First-principles data

Crystal & Symmetry & measured & Functional & Volume per atom [A^3/atom] \\
\hline
Sc$_3$NiGa$_3$Ge$_2$ & #189 & - & DFT (r2SCAN) & 16.8 \\
VWRh$_6$B$_2$ & #225 & - & DFT (r2SCAN) & 13.2 \\
HfN2 & P63/mmc & - & r2SCAN+D4 & 13.4 \\
Ru$_4$Pt$_5$Pb & #65 & - & DFT (PBE) & 15.7 \\
BaTa2O6 & Imma & - & DFT (PBE) & 16.8 \\
Mg$_2$Si (magnesium silicide) & #139 & Mg2Si (Fm-3m): volume 21.22 Å³/atom (diffraction) & DFT (PBE) & 19.4 \\
Sc$_2$Pt$_2$Ga & #71 & - & DFT (r2SCAN) & 18.1 \\
Cs$_3$IrO$_2$ & #136 & - & DFT (r2SCAN) & 29.3 \\
La$_2$NiCrO$_6$ & #194 & - & r2SCAN+rVV10 & 12.1 \\
Th2(CN2)N2 & P-1 & - & r2SCAN+rVV10 & 15.2 \\
CuF$_3$ (copper(III) fluoride) & #140 & - & DFT (r2SCAN) & 12.3 \\
NaH$_3$F$_4$ & #182 & - & r2SCAN+rVV10 & 10.8 \\
AgTaCl6 & R3 & - & r2SCAN+rVV10 & 25.2 \\
CaRe2B6 & Immm & - & DFT (PBE) & 10.1 \\
Y$_2$MgS$_4$ & #36 & - & DFT (r2SCAN) & 21.7 \\
Fe$_2$TaSi & #225 & - & DFT (PBE) & 12.5 \\